First-principles data

MoSeS (molybdenum sulfide selenide) (space group P3̄m1); hybrid DFT (HSE06); calculated band gap 1.29 eV; vs observed: MoSeS (P3m1): optical gap = 1.68 eV (film, 1 layer, photoluminescence)
TiV₂O₄ (space group P1̄); r2SCAN+U; total magnetic moment per atom 0.00 μ_B/atom
(311) CuCdP surface (space group F4̄3m); DFT (r2SCAN) (remark: perhaps lowered by a distortion); E_surf 0.48 J/m2
PtSi3P2 (space group P1); DFT (r2SCAN); cell volume per atom 17.1 Å3/atom
Zr₅ZnPb₃ (space group P6₃/mcm); DFT (r2SCAN); cell volume per atom 22.0 Å3/atom
ordered MgSe₀.₂S₀.₈ (space group I4/mmm); r2SCAN+rVV10; formation enthalpy -1.64 eV per atom
GdNi4Si (space group Cmmm); DFT (r2SCAN); bulk modulus B 166 GPa
(100) Sr₄Al₆O₁₂S surface (space group I4̄3m); DFT (r2SCAN) (remark: perhaps lowered by a distortion); E_surf 1.54 J/m2
(101̄) LaIn₃S₆ surface (space group P2₁/m); DFT (r2SCAN); ionisation energy 6.23 eV
(010) MnPd₆Zn₅ surface (space group Cmmm); DFT (r2SCAN); work function φ 4.43 eV
Sc₃Ge₂S (space group Immm); DFT (r2SCAN); formation enthalpy -1.25 eV per atom
CaNi2As2 (space group I4/mmm); revTPSS; cell volume per atom 16.0 Å3/atom
Bi₂GeTe₄ (space group R3̄m); HSE06 with spin-orbit coupling; Eg (HSE06+SOC) 0.05 eV; E_inv (HSE06, negative for inverted bands) 0.05 eV
RhSn3 (space group Cmce); DFT (r2SCAN); bulk modulus B 88 GPa
Mg₂Pt₃Sn₂ (space group P4̄m2); the RPA on formation and cohesion (on r2SCAN's orbitals) (remark: from white Sn); RPA formation energy -0.67 eV per atom
LiZrGa (space group P4/nmm); DFT (r2SCAN); ρ_calc 5.07 g cm⁻³; energy above the lowest-energy combination of other phases 109 meV atom⁻¹; E_coh 3.74 eV per atom; DOS at EF 0.54 per eV per atom
β-divanadium nitride; DFT (r2SCAN); ρ_calc 6.21 g cm⁻³; energy above the lowest-energy combination of other phases -119 meV atom⁻¹; E_coh 5.80 eV per atom; DOS at EF 0.51 per eV per atom; vs observed: density = 5.99 g/cm³
Fe₃GaSi₂ (space group P6/mmm); r2SCAN+rVV10; cell volume per atom 13.4 Å3/atom
YPd₂Al (space group P6₃/mmc); DFT (r2SCAN); formation enthalpy -0.96 eV per atom
Rb₂Ba(CO₃)₂ (space group R3̄m); DFT (r2SCAN); temperature derivative of the energy gap near 300 K at constant lattice parameters, from r2SCAN lattice dynamics -1.195 meV/K
LuSc(BO3)2 (space group R-3), (01-12) surface; DFT (r2SCAN); E_surf 1.06 J/m2
Rb₂MnSn₃O₈ (space group R3m); hybrid DFT (HSE06); calculated smallest direct gap 2.11 eV; ρ_calc 4.91 g cm⁻³; energy above the lowest-energy combination of other phases -5 meV atom⁻¹
Mn₂PdB (space group Cmcm); DFT (r2SCAN); cell volume per atom 11.9 Å3/atom
(111) TaFeB₃ surface (space group Cmcm); DFT (r2SCAN); work function φ 4.53 eV